Within r2SCAN, the (10-10) facet of hexagonal Pd3Mn (space group P6_3/mmc) is found to have a surface energy of 1.52 J/m2.
rhombohedral ScYSr3O6 (space group R-3c) was studied in r2SCAN, where its bulk modulus equals 103 GPa.
Within r2SCAN, tetragonal HgTi (space group P4/nmm) is found to have a volume of 18.8 Å³/atom. Experiment gives HgTi (P4/mmm) a volume of 18.29 Å³/atom (diffraction).
Within r2SCAN, monoclinic EuBO3 (europium orthoborate) (space group P2_1/c) is found to have a magnetic moment of 1.20 μB/atom.
monoclinic CrNb31Ge15B (space group Cm) was studied in PBEsol, where its bulk modulus equals 195 GPa.
Within r2SCAN+rVV10, rhombohedral Zr25Ni2Br48 (space group R3m) (remark: the magnetic order is undecided) is found to have a magnetic moment of 0.03 μB/atom.
monoclinic Mg2As2O7 (magnesium pyroarsenate) (space group C2) was studied in r2SCAN, where its formation energy equals -2.05 eV/atom.
monoclinic WLaO4Cl (space group P2_1/c) was studied in r2SCAN, where its formation energy equals -2.69 eV/atom.